When LiInTe2 (I-42d) is measured, the band gap is 1.46 eV (chalcopyrite). HSE06+D3 predicts that chalcopyrite LiInTe₂ (space group I4̄2d) has a calculated least direct gap of 2.47 eV.
In the lab, Na3AlF6 (P21/c) shows a = 5.414 Å (monoclinic alpha phase, 295 K, P21/n setting, diffraction, on the paper's own axes). PBE+D3 predicts that monoclinic Na₃AlF₆ (space group P2₁/c) has a lattice constant a of 5.410 Å, a lattice constant b of 5.631 Å, a lattice constant c of 9.469 Å and a cell angle β of 124.59 degrees.
In the lab, Ca3Fe2Si3O12 (Ia-3d) shows a = 12.03 Å (andradite (garnet, S1_4)). BLYP predicts that andradite garnet Ca₃Fe₂Si₃O₁₂ has a lattice constant a of 12.292 Å.
r²SCAN0 predicts that alpha-Li2IrO3 (space group C2/m) has a formation energy of -1.56 eV/atom.